Simulation summary

Calculations on TiCoNiCu (F-43m, cubic) with r²SCAN yield a lattice parameter a of 5.718 Å. With r²SCAN, we obtain for a zinc-on-aluminum substitution (site 1 of 2) in YScAlN₃ (P3m1, trigonal) (1 out of 8) a lattice parameter a of 3.201 Å, a lattice parameter c of 15.54 Å, a mean dopant-site bond length (CN = 6) of 2.254 Å and an atomic volume change ΔΩ/Ω_0 of 0.727 %. Calculations on wurtz-kesterite Li₂CoSnS₄ with HSE yield a lattice parameter a of 6.385 Å, a b-axis length of 6.743 Å and a lattice parameter c of 10.21 Å. As measured, CaV2O5 (Pmmn) has a = 3.6 Å (X-ray diffraction, on the paper's own axes). Calculations on CaV₂O₅ (Pmmn, orthorhombic) with r²SCAN yield a lattice parameter a of 3.571 Å, a b-axis length of 11.31 Å and a lattice parameter c of 4.928 Å. With r²SCAN, we obtain for In₅NAs₄ (I-4, tetragonal) a lattice parameter a of 9.268 Å and a lattice parameter c of 5.891 Å. With r²SCAN, we obtain for In₂Ga₅As₆Sb (R3m, rhombohedral) a lattice parameter a of 4.145 Å and a lattice parameter c of 71.23 Å. With r²SCAN, we obtain for Hf substituting for Nb in Nb2CSi (P63/mmc) (1 in 16) a lattice parameter a of 3.229 Å, a lattice parameter c of 12.40 Å, a mean dopant-site bond length (CN = 3) of 2.245 Å and an atomic volume change ΔΩ/Ω_0 of 0.602 %. Calculations on a selenium-on-arsenic substitution (site 4 of 4) in Ga₂Al₂PAs₃ (Cm, monoclinic) (1 out of 12) with r²SCAN yield a lattice parameter a of 11.19 Å, a b-axis length of 7.993 Å, a lattice parameter c of 9.730 Å, a mean dopant-site bond length (CN = 4) of 2.552 Å and an atomic volume change ΔΩ/Ω_0 of 0.203 %. Calculations on a titanium-on-iron substitution in AgFeS₂O₈ (C2/m, monoclinic) (1 out of 4) with r²SCAN (remark: not the ground state) yield a lattice parameter a of 8.131 Å, a b-axis length of 5.230 Å, a lattice parameter c of 7.267 Å, a mean dopant-site bond length (CN = 6) of 1.953 Å and an atomic volume change ΔΩ/Ω_0 of 1.002 %. Calculations on Ni substituting for Cu in La3Cu2Al3 (P21/m) (1 in 8) with r²SCAN yield a lattice parameter a of 4.651 Å, a b-axis length of 15.17 Å, a lattice parameter c of 5.679 Å, a mean dopant-site bond length (CN = 4) of 2.527 Å and an atomic volume change ΔΩ/Ω_0 of -0.669 %. Calculations on MgIr₂Sn₂ (P-3m1, trigonal) with r²SCAN yield a lattice parameter a of 4.472 Å, a lattice parameter c of 5.428 Å, a ρ of 11.41 g/cc, an average nearest-neighbor distance of 2.688 Å and a shortest interatomic distance of 2.673 Å. Calculations on a strontium-on-barium substitution in Ba₂LaRuO₆ (P-1, triclinic) (1 out of 6) with r²SCAN (remark: not the ground state) yield a lattice parameter a of 5.989 Å, a b-axis length of 6.006 Å, a lattice parameter c of 6.048 Å, a mean dopant-site bond length (CN = 12) of 3.005 Å and an atomic volume change ΔΩ/Ω_0 of -1.000 %.